Simulation summary

DFT (PBEsol) predicts that Rb2PtSe2 (space group Immm) (on the lattice of Rb2PtS2) (remark: without LO-TO splitting) has a highest optical phonon frequency at Γ of 245 1/cm. r²SCAN+D3(BJ) gives rhombohedral Sb2Te3 (space group R-3m) (+3.6% shear strain between [11-20] and [0001]) (remark: without LO-TO splitting) a highest optical phonon frequency at Γ of 174 1/cm. Experiment gives unstrained Sb2Te3 (rhombohedral layered tetradymite type, R-3m) a highest zone-centre phonon of 165.3 cm⁻¹ (single crystal, 300 K, Raman spectroscopy). DFT (r2SCAN) predicts that Cs2RbGaF6 (space group R-3) (remark: doubtful; without LO-TO splitting) has a highest optical phonon frequency at Γ of 532 1/cm. hybrid DFT (HSE06) predicts that tetragonal V$_{4}$GaSi (space group P4/mmm, No. 123) (remark: without LO-TO splitting) has a highest optical phonon frequency at Γ of 394 1/cm. DFT (r2SCAN) gives rhombohedral Pb$_{2}$CdSn$_{2}$S$_{5}$ (space group R-3m, No. 166) ((0001) in-plane biaxial strain of +1.5%) (remark: without LO-TO splitting) a highest optical phonon frequency at Γ of 237 1/cm. DFT (r2SCAN) predicts that orthorhombic VCr$_{3}$B$_{2}$ (space group Fmm2, No. 42) (remark: without LO-TO splitting) has a highest optical phonon frequency at Γ of 686 1/cm. DFT (PBEsol) gives tetragonal NbPd$_{2}$Al (space group P4/mmm, No. 123) (remark: without LO-TO splitting) a highest optical phonon frequency at Γ of 314 1/cm. DFT (PBEsol) gives orthorhombic Ta$_{2}$WRu$_{3}$ (space group Amm2, No. 38) (remark: without LO-TO splitting) a highest optical phonon frequency at Γ of 249 1/cm. DFT (r2SCAN) predicts that tetragonal KNaMg$_{2}$Bi$_{2}$ (space group P4mm, No. 99) (remark: without LO-TO splitting) has a highest optical phonon frequency at Γ of 257 1/cm. DFT (r2SCAN) gives Ta2AlC MAX phase (space group P63/mmc) (-2.4% biaxial strain in the (10-10) plane) (remark: without LO-TO splitting) a highest optical phonon frequency at Γ of 706 1/cm. SevenNet-0 (machine-learned potential) predicts that tetragonal TaTi$_{3}$C$_{2}$N$_{2}$ (space group P4/mmm, No. 123) (remark: without LO-TO splitting) has a highest optical phonon frequency at Γ of 562 1/cm. r²SCAN+D3(BJ) gives trigonal ZrPtSSe$_{3}$ (space group P3m1, No. 156) (remark: without LO-TO splitting) a highest optical phonon frequency at Γ of 320 1/cm. hybrid DFT (HSE06) predicts that Sr2SnPbSi (space group Pm) (-2.4% biaxial strain in the (010) plane) (remark: without LO-TO splitting) has a highest optical phonon frequency at Γ of 303 1/cm. DFT (PBEsol) gives tetragonal Li$_{2}$ScGaTe$_{4}$ (space group I-4, No. 82) (remark: without LO-TO splitting) a highest optical phonon frequency at Γ of 308 1/cm. DFT (PBEsol) gives BaCaAlAu2 (space group I-4m2) (remark: without LO-TO splitting) a highest optical phonon frequency at Γ of 244 1/cm. DFT (r2SCAN) predicts that rhombohedral KPt$_{2}$Se$_{3}$ (space group R-3m, No. 166) (lattice parameters set to RbPt$_{2}$Se$_{3}$ values) (remark: without LO-TO splitting) has a highest optical phonon frequency at Γ of 223 1/cm. DFT (r2SCAN) predicts that Cs2Te5 (space group C2/m) (remark: without LO-TO splitting) has a highest optical phonon frequency at Γ of 172 1/cm. MACE-MPA-0 (machine-learned potential) gives InAl3N3As (space group R3m) (+1.5% biaxial strain in the (0001) plane) (remark: without LO-TO splitting) a highest optical phonon frequency at Γ of 710 1/cm. DFT (r2SCAN) gives tetragonal SrHfCuAs$_{2}$ (space group I-4m2, No. 119) (remark: without LO-TO splitting) a highest optical phonon frequency at Γ of 227 1/cm. DFT (PBEsol) predicts that B4P3Sb (space group Amm2) (remark: without LO-TO splitting) has a highest optical phonon frequency at Γ of 786 1/cm. DFT (PBEsol) gives Ga5PAsSb3 (space group R3m) (+1% uniaxial strain along [11-20]) (remark: without LO-TO splitting) a highest optical phonon frequency at Γ of 337 1/cm. PET-OMAD-S (machine-learned potential) gives monoclinic HfPbGe$_{2}$O$_{8}$ (space group C2/m, No. 12) (remark: without LO-TO splitting) a highest optical phonon frequency at Γ of 766 1/cm. PET-OMat-S (machine-learned potential) gives CaAu2Al (space group P63/mmc) (remark: without LO-TO splitting) a highest optical phonon frequency at Γ of 250 1/cm. MACE-MPA-0 (machine-learned potential) gives rhombohedral Pt$_{3}$Cu$_{2}$ (space group R-3m, No. 166) (under 8 GPa pressure) (remark: without LO-TO splitting) a highest optical phonon frequency at Γ of 248 1/cm. PET-OMAD-S (machine-learned potential) predicts that tetragonal NiCo$_{2}$Si$_{3}$ (space group P4/mmm, No. 123) (remark: without LO-TO splitting) has a highest optical phonon frequency at Γ of 366 1/cm. DFT (PBEsol) gives trigonal In$_{2}$Al$_{4}$P$_{3}$As$_{3}$ (space group P3m1, No. 156) ((0001) in-plane biaxial strain of -2%) (remark: without LO-TO splitting) a highest optical phonon frequency at Γ of 456 1/cm. DFT (r2SCAN) gives MgNa₂SiTe₄ (space group I4̄2m, #121) (at the lattice parameters of Na₂MgSiSe₄) (remark: without LO-TO splitting) a highest optical phonon frequency at Γ of 380 1/cm. DFT (PBEsol) gives cubic Lu$_{2}$AgSn (space group Fm-3m, No. 225) (remark: without LO-TO splitting) a highest optical phonon frequency at Γ of 138 1/cm. DFT (r2SCAN) predicts that Mg2STe (space group P3m1) (remark: without LO-TO splitting) has a highest optical phonon frequency at Γ of 369 1/cm. hybrid DFT (HSE06) predicts that monoclinic AgBi$_{3}$O$_{6}$ (space group P2/m, No. 10) (lattice parameters set to CuBi$_{3}$O$_{6}$ values) (remark: without LO-TO splitting) has a highest optical phonon frequency at Γ of 618 1/cm. hybrid DFT (HSE06) predicts that B2 CoGa (space group Pm-3m, No. 221) (remark: without LO-TO splitting) has a highest optical phonon frequency at Γ of 240 1/cm. EAM (force field) gives L10 NiFe (space group P4/mmm) (+1.5% biaxial strain in the (110) plane) (remark: without LO-TO splitting) a highest optical phonon frequency at Γ of 468 1/cm.